* cubic perovskite cesium calcium fluoride: PET-OMAD-S (machine-learned potential) Hill shear modulus 29.90 GPa, E_VRH 75.41 GPa, elastic stiffness coefficient c11 106.1 GPa, elastic stiffness coefficient c12 25.88 GPa, elastic stiffness coefficient c44 24.51 GPa, ν_VRH 0.261; vs experiment: shear modulus 30.6 GPa (Voigt average of measured elastic constants), C11 102 GPa, C12 25.3 GPa, C44 25.5 GPa
* AlBP2 (P-4m2), at 5 GPa: PBEsol calculated lowest direct band-gap energy E_dir 0.493 eV
* WC-type molybdenum phosphide: r2SCAN density of states N(E) averaged over approximately EF ± 0.2 eV 0.385 states/eV per atom, mean Fermi velocity ⟨vF⟩ 6.209 10⁵ m/s
* Ti2CGe MAX phase, under uniaxial strain of +1.5% in the [0001] direction, other dimensions fixed: MACE-MPA-0 (machine-learned potential) ΔE vs. the undeformed cell 1.954 meV atom⁻¹, uniaxial tensile stress (negative in compression) 3.238 GPa
* IrO2 (iridium oxide) (P42/mnm, No. 136): PBEsol lattice parameter a 4.485 Å, unit-cell parameter c 3.165 Å, density ρ 11.70 g/cm3, average nearest-neighbor distance 1.959 Å; vs experiment: a = 4.505, c = 3.159 Å (powder), density 11.7 g/cm³ (tetragonal, 298 K)
* Al4As3P (P-43m, No. 215): B3LYP (remark: doubtful: it includes the strain energy of another functional's geometry) energy of mixing ΔE_mix (reference states: AlP and AlAs, both in space group F-43m) 6.970 meV atom⁻¹
* Ta2AgAl5 (P4/mmm, No. 123): PBEsol elastic stiffness coefficient c33 219.9 GPa, elastic stiffness coefficient c44 81.03 GPa, ν_VRH 0.270, longitudinal wave velocity of the polycrystalline aggregate 5.509 km s⁻¹, polycrystalline transverse sound velocity 3.093 km s⁻¹, Debye temperature from elastic wave velocities 405.6 K
* dolomite-type MgCdC2O6 (R-3): PET-OMAD-S (machine-learned potential) K0 106 GPa